Computed values

LDA gives 2H-SiC [P63mc] a mean atomic volume of 10 A^3/atom. In experiments on it, the volume is 10.34 Å³/atom (diffraction).

r2SCAN+D3(BJ)-ATM predicts that Ga7P6As [Cm] has a heat of formation of -0.5 eV/atom.

r²SCAN predicts that C3Si2Sn [Cm] has a theoretical bandgap energy of 1.2 eV.

LDA gives HfTiVN3 [P3m1] a density of states within about 0.2 eV of the Fermi energy of 0.500 states/eV per atom.

GGA-PBE gives titanium monosilicide [Pm-3m] (at 1.5 GPa) (remark: without LO-TO splitting) a highest Γ-point phonon frequency of 269 cm⁻¹.

GGA-PBEsol gives Na2AgI3 [P-3m1] (+0.8% biaxial strain in the (0001) plane) a mean atomic volume of 31 A^3/atom.

GGA-PBE gives cupric oxide [P4_2/mmc] (+3% biaxial strain in the (001) plane, other dimensions held) an average nearest-neighbor distance ⟨dNN⟩ of 1.999 Å, a minimum first-shell distance around Cu of 1.999 Å and a longest Cu bond length in the first coordination shell of 1.999 Å.

GGA-PBE gives rock-salt scandium nitride [Fm-3m] (+1.2% biaxial strain in the (001) plane) a strain energy Es of 3.913 meV/atom and a mean in-plane stress (negative in compression) of 4.892 GPa.

GGA-PBE gives AlInO3 [R3c] a directionally averaged hole effective mass (harmonic mean) of 2.684 mₑ.

GGA-PBE gives Sr3Co2S5Cl2 [I4/mmm] (remark: doubtful) a density of states within about 0.4 eV of the Fermi energy of 0.567 states/eV per atom.

RPBE predicts that tantalum [Im-3m] has a density of states within about 0.2 eV of the Fermi energy of 1.345 states/eV per atom and an average band velocity magnitude at EF of 5.869 10⁵ m/s.

GGA-PBE predicts that Cd3In [Pm-3m] (on the lattice of Ag3In) has an average nearest-neighbor distance ⟨dNN⟩ of 2.995 Å and a mean bond length between the Cd site and its 12 nearest neighbours of 2.995 Å.

GGA-PBEsol predicts that Ti2SiGe [Pmmm] has an a-axis lattice constant of 3.628 Å, a b of 3.769 Å, a length of lattice vector c of 4.346 Å, a density of 5.490 g cm⁻³ and an average nearest-neighbor distance ⟨dNN⟩ of 2.615 Å.

r²SCAN predicts that Ba2LaTaO6 [R-3] (at 16 GPa) has a theoretical minimum direct band gap of 4.454 eV.

LDA predicts that CN4Ti4V [Immm] (-1% biaxial strain in the (001) plane) has a density of states within about 0.2 eV of the Fermi energy of 0.450 states/eV per atom.

vdW-DF-C09 gives scandium oxide [R-3c] (remark: doubtful: it includes the strain energy of another functional's geometry) a heat of formation of -4.0 eV/atom. Measurements on Sc2O3 (Ia-3) find a formation enthalpy of -1906.7 kJ/mol (298 K).

rev-vdW-DF2 gives Fe7Ru [P-6m2] a theoretical bandgap energy of 0.0 eV.

r²SCAN gives FeO3Sb [R3m] (+0.75% uniaxial strain along [0001]) a directionally averaged hole effective mass (harmonic mean) of 1.404 mₑ, a largest atomic spin magnetic moment of 3.976 Bohr magnetons, a strain energy Es of 0.204 meV/atom and a tension-positive uniaxial stress of 0.912 GPa.

GGA-PBEsol predicts that NiPdSi2 [Pmn2_1] (+0.5% uniaxial strain along [001]) (remark: doubtful: the average over energy may be far from the value at the Fermi level itself, and can even change the other way) has a density of states within about 0.2 eV of the Fermi energy of 0.294 states/eV per atom.

LDA gives Al2As2InSb [Imm2] (+0.8% uniaxial strain along [010]) a strain energy Es of 0.484 meV/atom and a tension-positive uniaxial stress of 0.736 GPa.

PBE+D3(BJ) predicts that Mo2Se3Te [P3m1] (-1.5% uniaxial strain along [0001]) has a mean atomic volume of 21 A^3/atom.

SevenNet-l3i5 (machine-learned potential) predicts that ordered Hf0.5Zr0.5O2 [P-4m2] has a min. optical phonon freq. at Γ (imag. as negative) of 37.39 cm⁻¹.

SevenNet-0 (machine-learned potential) gives Co8Nb2TiW [P3m1] (remark: without LO-TO splitting) a highest Γ-point phonon frequency of 341 cm⁻¹.

HSE06@PBE gives Na2Li2Se3O [P3m1] a theoretical minimum direct band gap of 1.140 eV.

GGA-PBE gives A15 vanadium-gallium [Pm-3n] a density of states within about 0.2 eV of the Fermi energy of 1.814 states/eV per atom.

HSE gives GaLuO3 [P6_3/mmc] a theoretical minimum direct band gap of 4.712 eV.

GGA-PBE predicts that AlGa2InO6 [Cm] (at 6 GPa) has a longest O bond length in the first coordination shell of 2.309 Å and a volume change of -7.728 %.

GGA-PBEsol gives Na3Li3Cl4I2 [P2/m] (+1.5% biaxial strain in the (100) plane) a mean atomic volume of 23 A^3/atom.

GGA-PBEsol gives cubic lead zirconate [Pm-3m] a density of 8.144 g cm⁻³ and an a-axis lattice constant of 4.134 Å. When PbZrO3 (Pm-3m) is measured, the density is 7.9826 g/cm³ (cubic perovskite, 520 K, X-ray density from lattice constant) and a = 4.16 Å (cubic perovskite, paraelectric, 523 K).

r²SCAN gives Sb2SeTe2 [Cm] (remark: doubtful: it includes the strain energy of another functional's geometry) a heat of formation of -0.1 eV/atom.

LDA predicts that a two-dimensional (2D) nanosheet of molybdenum trioxide (+3% biaxial strain in its plane) has a theoretical minimum direct band gap of 2.933 eV.

GGA-PBEsol predicts that Al3Co4Si [R3] has a density of states within about 0.2 eV of the Fermi energy of 0.827 states/eV per atom, a largest atomic spin magnetic moment of 0.000 Bohr magnetons and a spin polarisation in the vicinity of the Fermi level of 0.77 %.